## Cu2BaSiP3 (Ama2)
r²SCAN results
volume: 19 Å³/atom

## Hf2NiO5 (I4/m)
GGA-PBE results
volume: 11 Å³/atom

## Ga2LaGe2 (R-3m), NSP calculation
r²SCAN results
volume: 23 Å³/atom

## orthorhombic CrNdO3
GGA-PBE results
formation energy: -2.7 eV/atom

## AlPt3O2 (P-3m1)
r²SCAN results
volume: 12 Å³/atom

## MnGeN2 (I-42d)
r²SCAN results
density: 5.51 g/cm³
energy above competing phases: -44 meV/atom
cohesive energy: 4.58 eV/atom
experimental value: MnGeN2 (MgGeN2 type, orthorhombic, Pna21): density 5.388 g/cm³ (calculated from unit cell)

## CuCr2O7 (C2)
r2SCAN+U results
calculated band gap: 0.7 eV

## CrCs4SiP4 (P2/m)
r2SCAN+rVV10 results
volume: 33 Å³/atom

## CrSbO4 (I4_1md), double counting: following, kelvin: 600
PBEsol+DMFT at 600 K results
magnetic ions' share of the states at the poorer edge of the gap by DMFT, taken as 0 if there is no gap or a wide band sets it: 0.0 %
mean lasting moment of the Cr atoms by DMFT: 2.9 μB

## CoNiGeO4 (Imma)
GGA-PBE results
formation energy: -1.1 eV/atom

## SrCs2Cl4 (I4/mmm)
r2SCAN0 results
volume: 39 Å³/atom

## α-NaNH2 (Fddd)
G0W0@r2SCAN results
calculated excess of the least direct gap over the band gap by G0W0, before the exciton: 0.00 eV

## AgRbO2 (Cmcm)
r2SCANh results
calculated least direct gap: 2.79 eV
density: 4.45 g/cm³
energy above competing phases: 11 meV/atom

## Fe2LaP2 (I4/mmm)
r²SCAN results
calculated band gap: 0.0 eV
experimental value: band gap 0 eV (a metal, no gap)

## alpha-MnAs (P63/mmc), double counting: fixed, kelvin: 600
PBEsol+DMFT at 600 K with a fixed double counting, paramagnetic results
paramagnet's gap by DMFT: 0.0 eV
paramagnet's largest lasting local moment along one axis by DMFT: 3.2 μB
largest instantaneous local moment along one axis by DMFT: 3.44 μB
experimental value: MnAs (P63/mmc): band gap 0 eV (metallic, no gap)

## NH4Cu2F5 (Cc)
HSE06 results
largest atomic moment: 0.83 μB
magnetisation: 0.00 T